Calculated properties

[HSE] Cu3Te2 (P-3m1), in the Ag3Te2 lattice: DOS near EF (about ±0.2 eV) = 0.423 states/eV per atom
[HSE] HgPbS2 (P-4m2): formation energy from the elements = -0.27 eV/atom
[GGA-PBEsol] InGa3Al4P8 (R3m) (remark: doubtful): lattice thermal conductivity parallel to c (300 K) = 16.34 W/(m·K)
[r²SCAN] lanthanum gallate (P63/mmc) (remark: without LO-TO splitting): top zone-centre optical mode = 760 cm^-1
[HSE] CaAlAs (I4/mmm): calculated Eg = 0.00 eV
[r2SCAN-L] fluorite-type purple plague, biaxially strained by -1.5% in the (111) plane: volume per atom = 17.9 Å^3/atom; vs measured: unstrained AuAl2 (Fm-3m): volume 18.00 Å³/atom (diffraction)
[r²SCAN] Pd4Se (P-421c), +3.6% uniaxial strain along [001], other dimensions held (remark: without LO-TO splitting): top zone-centre optical mode = 206 cm^-1
[r²SCAN] Nb5Cr (Cmmm), biaxially strained by -1.2% in the (010) plane: DOS near EF (about ±0.2 eV) = 1.256 states/eV per atom, strain energy per atom = 2.272 meV atom⁻¹, average in-plane stress (tensile positive) = -1.487 GPa
[r²SCAN] rutile vanadium dioxide (P42/mnm), biaxially strained by -0.75% in the (110) plane: min. optical phonon freq. at Γ (imag. as negative) = -272.7 cm^-1
[optB88-vdW] AgCuIn2 (Amm2) (remark: doubtful: it includes the strain energy of another functional's geometry): formation energy from the elements = 0.05 eV/atom
[OFR2] HfNb2N (P4/nmm): volume per atom = 14.8 Å^3/atom
[SevenNet-0 (machine-learned potential)] KSe8 (I-4m2): formation energy from the elements = -0.22 eV/atom
[GGA-PBEsol] Cs3P (P6/mmm): formation energy from the elements = -0.11 eV/atom
[r²SCAN] calcium metasilicate (Cmcm): ρ = 4.127 g/cm³, mean nearest-neighbour distance = 1.916 Å, lattice parameter a = 2.783 Å, lattice parameter b = 9.815 Å, c lattice constant = 6.845 Å, ⟨dNN⟩ (Si site, 6-fold coordination) = 1.823 Å; vs measured: CaSiO3 (pseudowollastonite (triclinic), P-1): density 2.899 g/cm³ (298 K)
[LDA (VWN)] Zr3CuAu2Ga3Sn3 (P-1): DOS near EF (about ±0.4 eV) = 0.411 states/eV per atom
[r2SCAN+D3(BJ)] W3MoS4O4 (Pm) (remark: without LO-TO splitting): top zone-centre optical mode = 643 cm^-1
[r2SCAN+D3(BJ)] magnesium scandium selenide (R-3m): calculated Eg = 1.75 eV; vs measured: MgSc2Se4 (Fd-3m): optical gap 2.3 eV (a weak edge, below a stronger one near 2.8 eV, at 295 K, from a Tauc plot of absorption, on a powder)
[GGA-PBEsol] RbCs4AuP2 (R-3m): single-crystal elastic constant C13 = 5.23 GPa, single-crystal elastic constant C33 = 46.39 GPa, single-crystal elastic constant C44 = 4.43 GPa, isotropic Poisson ratio (VRH) = 0.330, polycrystalline longitudinal elastic wave velocity vl = 2.316 km s⁻¹, shear sound speed (polycrystalline) = 1.167 km s⁻¹
[optB86b-vdW] RhSbSe (P213) (remark: doubtful: it includes the strain energy of another functional's geometry): formation energy from the elements = -0.55 eV/atom
[r²SCAN] Zn6S5Te (Cm), +2% uniaxial strain along [010]: min. optical phonon freq. at Γ (imag. as negative) = 50.10 cm^-1
[r²SCAN] HgN2 (C2/m): CBM effective mass = 0.19 m0
[r²SCAN] Mg6SeTe5 (R3): ε(0) = 7.3
[rVV10+SOC] FeCu4S4 (I-42m): magnetic moment per atom = 0.44 μB per atom
[HSE] MgCd3S2Se2 (Pm): volume per atom = 26.5 Å^3/atom
[PET-MAD-S 1.6 (machine-learned potential)] In3NSb2 (I-4m2): volume per atom = 27.1 Å^3/atom
[r²SCAN] Ca2La4Sn2AsN (I4/mmm): formation energy from the elements = -1.01 eV/atom
[MACE-MPA-0 (machine-learned potential)] Ca3GaO (Pm-3m): bulk modulus B = 53 GPa
[CHGNet 0.3.0 (machine-learned potential)] TiSe2 (P21/c) (remark: without LO-TO splitting): top zone-centre optical mode = 236 cm^-1
[r²SCAN] Zr2NS (P63/mmc): ρ = 6.326 g/cm³, mean nearest-neighbour distance = 2.384 Å, lattice parameter a = 3.407 Å, c lattice constant = 11.93 Å, ⟨dNN⟩ (N site, 6-fold coordination) = 2.284 Å
[r²SCAN] HfScB4 (P6/mmm), periodic 1/1 multilayer: electron-phonon resistivity at 300 K = 7.4 μΩ-cm
[r2SCAN+SOC] HfTiZnIn (P4mm): DOS near EF (about ±0.2 eV) = 0.938 states/eV per atom, Fermi velocity averaged over the Fermi surface = 2.615 10⁵ m/s
[MS1] Mg2Sc6O (Fm-3m): volume per atom = 21.3 Å^3/atom